* K2PbSTe in P21/m: PBEsol mean electron mass 0.35 m_e
* AlSb in P4_2/mnm, #136: GW (G0W0@LDA) calculated smallest direct gap 1.392 eV; vs experimental value: AlSb (phase not stated): smallest direct gap = 2.3 eV (298 K, at zone centre)
* rock-salt ZrC in Fm-3m, +2% uniaxial strain along [111]: HSE06 (remark: without LO-TO splitting) top optical phonon 416 cm-1; vs experimental value: unstrained ZrC (Fm-3m): zone-centre TO phonon = 13 THz (zone-centre optical mode, TO and LO not distinguished)
* Al2AsSb in Pmn2_1, #31: r2SCAN hole mass (harmonic mean over directions) 0.337 m_e
* CdSe in Cmc21: r2SCAN calculated band gap 1.1 eV; vs experimental value: CdSe (α, P63mc): band gap = 1.74 eV (298 K)
* InAl4N2As3 in R3m, #160: PBEsol (remark: without LO-TO splitting) top optical phonon 670 cm-1
* PdPtF6 in R-3, #148, +1% uniaxial strain parallel to [0001]: OFR2 calculated band gap 0.0 eV
* LaAu2GeSi in I4mm, #107: HISS (remark: without LO-TO splitting) top optical phonon 368 cm-1
* NbSiAs in P4/nmm, #129: PBEsol (remark: doubtful) Drude plasma energy (along c) 1.865 eV, resistivity times mean free path, ρλ (along c) 62.83 10⁻¹⁶ Ω m²
* BeGa2SiN4 in I-42m: RPA@r²SCAN energy of formation -0.9 eV/atom
* BeCu2Br3Cl in Cm: r2SCAN mean electron mass 0.30 m_e
* Cs2RbRhF6 in R-3, #148: PBEsol+DMFT calculated band gap 3.6 eV
* cubic perovskite LaFeO3: rVV10+U volume 13 Å³/atom; vs experimental value: LaFeO3 (Pnma): volume = 12.10 Å³/atom (50 K, diffraction)
* BaSrCa2O2Se2 in P3m1, #156: PBEsol mean electron mass 0.33 m_e
* RbMgSb in P4/nmm, #129: PET-OMat-S+D3(BJ) (machine-learned potential) energy of formation -0.6 eV/atom
* tetragonal scheelite BiVO4 in I41/a, -1% uniaxial strain along [001]: LDA energy relative to the unstrained cell 0.490 meV/atom, uniaxial stress, positive in tension -1.284 GPa
* Sn3TeS2Se3 in P3m1, #156: rVV10 bulk modulus 33 GPa
* MoIr in P4/mmm, #123: HSE06 energy of formation -0.3 eV/atom
* HfPdNi2Ge2 in P4mm, #99, +3% biaxial strain in (001), no Poisson relaxation: PET-OMat-S (machine-learned potential) energy relative to the unstrained cell 23.22 meV/atom, mean in-plane stress, positive in tension 7.607 GPa
* Ba2ZrTiO6 in Fm-3m: PBEsol static permittivity 115
* Sn2Pb2S2TeSe in Pm, #6, +2.4% [100] uniaxial strain, lateral dimensions fixed: HSE06 calculated band gap 1.0 eV
* Y3PtAl3Sn2 in P-62m, #189, lattice fixed to that of Y3CoAl3Sn2: r2SCAN mean distance to the nearest neighbour 2.789 Å, mean distance from the Pt site to its 9 nearest neighbours 2.740 Å
* KNaYScS4 in P2/m, #10: r²SCAN+D3(BJ) hole mass (harmonic mean over directions) 0.546 m_e
* Cs2BiSbN2 in Cm, #8: LDA calculated band gap 0.0 eV